Computed values

| Crystal | Symmetry | System | Functional | Remark | Result | measured |
|---|---|---|---|---|---|---|
| EuAl₂Si₂ | P3̄m1, no. 164 | [0001] axis strained uniaxially by +1.5% | r2SCAN | doubtful | density of states within about 0.2 eV of the Fermi level 0.509 states/eV per atom; spin polarisation near the Fermi level 78.21 % | - |
| Ga4TeSeS2 | Ama2 | - | PBEsol | - | volume 22 Å³ per atom | - |
| digold sulfide (Au₂S) | Cmcm, no. 63 | - | HSE06+D4 | - | calculated band gap 1.5 eV | - |
| RuBiO₃ | Pm3̄m, no. 221 | - | PBEsol | - | formation energy -0.8 eV per atom | - |
| anhydrous lithium hydroxide (LiOH) | R3m, no. 160 | [0001] axis strained uniaxially by -3% | PBE | - | volume 8 Å³ per atom | unstrained LiOH (P4/nmm): volume 9.08 Å³/atom (diffraction) |
| MgSiO3 | R3c | -1.5% uniaxial strain along [0001] | rigid-ion Morse (force field) | - | energy relative to the unstrained cell 1.887 meV/atom; uniaxial stress, positive in tension -4.516 GPa | - |
| SiO2 | P6222 | - | non-SCC DFTB (tight binding) | - | energy relative to the Cc structure -2.97 meV/atom | - |
| MnCoNi | I4mm | - | PBEsol | - | lattice constant a 2.890 Å; lattice constant c 7.621 Å; density 9.004 g/cm³; mean distance to the nearest neighbour 2.390 Å | - |
| InGaAlP₃ | Cc, no. 9 | - | PBE+D3(BJ) | doubtful: it includes the strain energy of another functional's geometry | formation energy -0.4 eV per atom | - |
| Ag₂Na₂Cl₃Br | Pmm2, no. 25 | ε_biax = +0.8% in the (001) plane | PBE0@PBE | - | calculated smallest direct gap 4.465 eV | - |
| trigonal elemental selenium | - | ε_biax = -3.6% in the (0001) plane | MACE-MPA-0+D3(BJ) (machine-learned potential) | doubtful: it relaxed to a cell whose proportions differ from the given one's by over 8% | lowest optical phonon at the zone centre (negative if imaginary) 87.56 cm⁻¹ | - |
| ordered Ge₀.₅Si₂.₅N₄ | Pm, no. 6 | -3% (010) biaxial strain, out-of-plane dimension fixed | PBEsol | - | electron effective mass 0.50 electron masses | - |
| ordered CdS₀.₅Te₀.₅ | P3m1, no. 156 | [112̄0] axis strained uniaxially by -0.5% | Stillinger-Weber (force field) | - | volume 29 Å³ per atom | - |
| MnCo₃ | P4/mmm, no. 123 | - | SevenNet-l3i5 (machine-learned potential) | - | elastic Debye temperature 529.5 K | - |
| In₃AlB₂N₆ | Cm, no. 8 | - | HSE06 | - | calculated band gap 1.7 eV | - |
| α-GeSe | Pnma | -3% uniaxial strain along [001] | PBE0@PBE | - | calculated band gap 1.6 eV | unstrained GeSe (Pnma): band gap 1.08 eV (indirect) |
| AuCdIn₈ | C222, no. 21 | - | PET-OMat-S (machine-learned potential) | - | volume 27 Å³ per atom | - |
| CsLiS | P6₃/mmc, no. 194 | - | PET-OMAD-S+D3(BJ) (machine-learned potential) | - | elastic constant C44 18.49 GPa; Poisson's ratio (Hill average) 0.225; longitudinal speed of sound in a polycrystal 3.717 km/s; transverse speed of sound in a polycrystal 2.214 km/s; elastic Debye temperature 249.5 K | - |
| CoPd | R-3m | - | PET-OMat-S (machine-learned potential) | - | formation energy 0.1 eV per atom | - |
| Bi₂OTe₂ | P4/nmm, no. 129 | in the Bi₂OSe₂ lattice | PET-OMat-S+D3(BJ) (machine-learned potential) | - | elastic constant C11 136.6 GPa; elastic constant C12 118.1 GPa; elastic constant C13 103.1 GPa; elastic constant C33 78.12 GPa; elastic constant C44 3.70 GPa | - |
| KNaPt4Se3S3 | Cm | +1.6% biaxial strain in the (001) plane | PBE | - | longest distance from Na to its first shell of neighbours 3.152 Å; strain normal to the (001) plane -1.646 % | - |
| HfNbV₂O₈ | P2, no. 3 | NM calculation | optB86b-vdW | doubtful: it includes the strain energy of another functional's geometry | energy relative to the ferromagnetic start 317.5 meV per V atom | - |
| HfTaMoC₃ | P3̄m1, no. 164 | pressure: 5 GPa | MACE-MPA-0 (machine-learned potential) | - | volume 11 Å³ per atom | - |
| 24R-carborundum | - | [0001] axis strained uniaxially by +1.5% | Tersoff (force field) | - | volume 10 Å³ per atom | unstrained SiC (24-layer polytype, R3m): volume 10.37 Å³/atom (diffraction) |